Formula, Space group, Case, Functional, Result, lab value
TlPr3O6, Cmc21, -, r2SCAN, dS/dΩ of the strongest Raman line with ω > 50 cm⁻¹ 347.2 10⁻⁹ per cm and steradian; total Raman scattering efficiency above 50 cm⁻¹ (excluding LO modes) 2319.9 10⁻⁹ per cm and steradian; area of the most intense Raman band as a percentage of the total spectral area 15 %, -
InAlSe2, I4/mcm, -, HSE06, ω_max(Γ) in HSE06 without LO-TO splitting 441 cm^-1, -
cubic HgMn2Te4(310) surface, No. 227, -, r2SCAN, surface energy γ 0.35 J m⁻², -
monoclinic CsBiMo2O8 (cesium bismuth molybdate), No. 13, -, r2SCAN, E_form -2.06 eV per atom, -
Nd2Mn3CuGe4, P-4m2, -, r2SCAN, shear modulus G 57 GPa; Young's modulus (Y) 140 GPa, -
Ga2TeS2, Cc, -, r²SCAN+rVV10, E_form -0.62 eV per atom, -
monoclinic Sn2Nb2O7, No. 12, -, TASK, calculated offset of the lowest direct gap above the band gap from the TASK meta-GGA 0.09 eV, -
rhombohedral Sr3CaSi8, No. 155, gap: HSE06, "r²SCAN, with independent particles", thickness for OD 3 at 193 nm 53 nm; refractive index n of the film at 193 nm 0.96; film extinction coefficient at 193 nm 2.15, -
tetragonal Nb5Se4, No. 87, -, r2SCAN, incompressibility 122 GPa, -
monoclinic BaMo2(PO4)3, No. 9, -, r²SCAN+U, volume 14.2 Å^3/atom, BaMo2(PO4)3 (R-3c): volume = 13.52 Å³/atom (diffraction)
MgZnTeSe, R3m, carriers: electrons, "full matrix elements in PBEsol, on HSE06's bands", mobility of electrons from a full-matrix-element calculation 630 cm²/(V s), -
orthorhombic MnB4 (manganese tetraboride), No. 58, gap: HSE06, "Meep, on r²SCAN", mask-induced best-focus difference between two pitches 5.4 nm; contrast for dense lines and spaces on the mask 96.9 %, -
rhombohedral InGeSe, No. 166, -, HSE06, "electron Fermi-surface complexity factor calculated with the HSE06 hybrid functional 0.9; me* (HSE06, lightest direction) 0.08 m_0; HSE06 electron effective mass along the heaviest direction 0.10 m_0; HSE06 minimum direct CB1–CB2 splitting near the CBM 0.86 eV; assured Nv*K* for electrons (HSE06) 0.9; assured conduction-band density of states effective mass at the HSE06 level 0.08 m_0", -
rhombohedral LaGaSe2, No. 166, "temperature: 600, bands: hse06, carriers: holes, doping: 19", "AMSET without the carriers' screening of phonons (r²SCAN's bands fitted to HSE06's, with spin-orbit coupling)", "Seebeck coefficient calculated with AMSET at 600 K and a hole concentration of 10¹⁹ cm⁻³ 229 μV/K; peak thermoelectric power factor (PF) for holes calculated with AMSET at 600 K 2.2 μW/(cm K²); p-type PF_max (AMSET, best axis, 600 K) 2.3 μW/(cm K²); p-type power factor anisotropy at 600 K (AMSET, best-axis peak over worst-axis value at the same doping) 1.1; maximum p-type thermoelectric figure of merit at 600 K (assumed κL) 0.11", -
tetragonal SrPd2Sb2(103) surface, No. 129, -, r2SCAN, surface energy γ 0.71 J m⁻², -
cubic Zn3BeTe4, No. 215, -, "r²SCAN with the gap of HSE06, with independent particles", maximum principal long-wavelength index of refraction 2.69; E0 (Wemple-DiDomenico model) 5.3 eV, -
NiV11O18, P1, -, r²SCAN+U, E_form -2.42 eV per atom, -
orthorhombic CsAuTe, No. 51, -, r²SCAN+rVV10, ρ 6.51 g/cc; decomposition energy ΔEd (compound minus competing phases) -57 meV atom⁻¹; E_coh 3.16 eV per atom, -
wurtzite-derived Mg2PN3, -, -, "AMSET without the carriers' screening of phonons (r²SCAN's bands fitted to HSE06's, with spin-orbit coupling)", "Fröhlich scattering fraction for holes in the impurity-free crystal at 600 K 75 %; p-type power factor anisotropy at 600 K (AMSET, best-axis peak over worst-axis value at the same doping) 2.0; p-type PF_max (AMSET, best axis, 600 K) 7.6 μW/(cm K²); p-type conductivity at p = 10¹⁹ cm⁻³ and 600 K (AMSET) 8 S/cm; μh (p = 10¹⁹ cm⁻³, 600 K, AMSET) 5 cm²/(V s)", -
monoclinic YSc3O6, No. 11, -, r²SCANh, static dielectric constant κ 18.8, -
monoclinic GeV3O9, No. 15, -, r²SCANh, E_form -2.33 eV per atom, -
tetragonal Cu2CdSiTe4, No. 121, -, B3LYP, volume 29.9 Å^3/atom, -
trigonal Sc6O(0001) surface, No. 162, -, r2SCAN, E_vac − EF 3.79 eV, -
tetragonal BaTe3 (barium tritelluride), No. 113, "temperature: 300, mass of: Te, mass: 79.0", "Boltzmann equation in r²SCAN, with Te's mass set to 79", "κl,avg (300 K, BTE, r2SCAN, mass of one element modified) 0.69 W m⁻¹ K⁻¹; r2SCAN Boltzmann-transport lattice thermal conductivity κl along the best-conducting direction at 300 K after mass substitution on one element 0.79 W m⁻¹ K⁻¹; smallest principal component of the lattice thermal conductivity tensor at 300 K from the Boltzmann transport equation with r²SCAN and a modified mass for one element 0.64 W m⁻¹ K⁻¹; lattice thermal conductivity anisotropy κ_max/κ_min at 300 K with one element's mass changed (BTE, r2SCAN) 1.24; orientationally averaged lattice thermal conductivity κl at 300 K with monoisotopic elements and mass substitution on one species (Peierls–Boltzmann equation, r2SCAN) 0.69 W m⁻¹ K⁻¹; r²SCAN BTE mode-averaged phonon linewidth normalized by frequency at 300 K with mass substitution on one element 4.29 %", -
Fe5Ni7, P4/mmm, -, r2SCAN, ρ 8.65 g/cc; decomposition energy ΔEd (compound minus competing phases) 30 meV atom⁻¹; E_coh 4.74 eV per atom; DOS at EF 0.80 per eV per atom, -
trigonal Hf2TaMn3(0001) surface, No. 164, -, r2SCAN, E_vac − EF 3.48 eV, -
rhombohedral Ba3Sc4O9, No. 166, -, r²SCAN+rVV10, incompressibility 135 GPa, -
hexagonal Ni3InGa2(0001) surface, No. 191, without spin polarization, r2SCAN, E_vac − EF 4.35 eV, -
triclinic Ba2V2O7 (barium pyrovanadate), No. 2, -, r²SCAN+U, net magnetic moment μ 0.00 μB per atom, -
MnFe6Ge, Cmmm, -, r2SCAN, volume 12.0 Å^3/atom, -
Tm5Co2Au, I4/mcm, (101) surface, r2SCAN, surface energy γ 1.22 J m⁻², -
cubic KMgBO3, No. 198, -, HSE06, volume 13.3 Å^3/atom, "volume = 13.30 Å³/atom (295 K, diffraction)"